DFT results

ZrN [Fm-3m], fixed InN cell / PBE / density of states at the Fermi level 0.372 states/eV per atom / average Fermi velocity 9.444 10⁵ m/s / GH 123.4 GPa / E_Hill 301.7 GPa / stiffness matrix element C11 374.0 GPa / stiffness matrix element C12 84.45 GPa [expt.: unstrained ZrN (Fm-3m): shear modulus 160 GPa, C11 471 GPa (295 K, neutron scattering); unstrained ZrN (fcc, Fm-3m): Young's modulus 495 GPa; unstrained ZrN (rock salt, Fm-3m): C12 88 GPa]
GeOSe [P2₁3], fixed ZrOSe cell / PBE (remark: doubtful) / mean density of states in a window of roughly ±0.4 eV centred on EF 0.224 states/eV per atom